{"formula": "CuZr", "sg": "#221", "xc": "LDA", "electronic DOS in a window of about ±0.2 eV centered on the Fermi energy [states/eV per atom]": 1.279, "mean magnitude of the group velocity on the Fermi surface [10⁵ m/s]": 3.242}
{"formula": "hexagonal La₂O₃", "xc": "revPBE+D3", "V/N [A^3/atom]": 16.5, "measured": "La2O3 (Ia-3): volume 18.62 Å³/atom (diffraction)"}
{"formula": "Pt3Fe", "sg": "P4/mmm", "case": "+1.6% uniaxial strain along [100], other dimensions held", "xc": "PET-OMat-S (machine-learned potential)", "E_strain [meV per atom]": 3.220, "tension-positive uniaxial stress [GPa]": 4.303}
{"formula": "CrO₃", "sg": "#40", "case": "uniaxial [001] strain of +1.5%, laterally clamped", "xc": "HSE06", "remark": "doubtful: the step to a band edge, which was taken from another method's bands, may not hold here", "calculated E_gap [eV]": 3.27, "measured": "unstrained CrO3 (Ama2): optical gap 2.0 eV (crystalline)"}
{"formula": "PbSnO₂", "sg": "#28", "case": "(001)-plane biaxial strain: +2%, cell clamped out of plane", "xc": "rev-vdW-DF2", "remark": "doubtful: the k-points may have missed a band edge, or a crossing of bands", "calculated direct band gap [eV]": 1.938}
{"formula": "CoP", "sg": "#62", "xc": "LDA", "V/N [A^3/atom]": 10.9, "measured": "volume 11.66 Å³/atom (diffraction)"}
{"formula": "Ag₂CuSn", "sg": "#187", "case": "at 8 gigapascals", "xc": "PET-MAD-S 1.6 (machine-learned potential)", "V/N [A^3/atom]": 16.7}
{"formula": "Bi2Se3", "case": "sheet", "xc": "PBE+D3(BJ)", "ionisation energy [eV]": 5.92}
{"formula": "Mn₂FeTe₃", "sg": "#167", "xc": "PBEsol", "formation energy from the elements [eV atom⁻¹]": 0.01}
{"formula": "InGaAlP₃", "sg": "#44", "xc": "PBE+D3", "calculated E_gap [eV]": 1.35}
{"formula": "SrFe2P4O14", "sg": "P-1", "case": "spins ferromagnetic", "xc": "HSEsol", "maximum spin magnetic moment on a single atom [Bohr magnetons]": 4.305}
{"formula": "hexagonal WN", "sg": "#187", "case": "under biaxial strain of +1.2% in the (0001) plane", "xc": "PBE", "calculated E_gap [eV]": 0.00}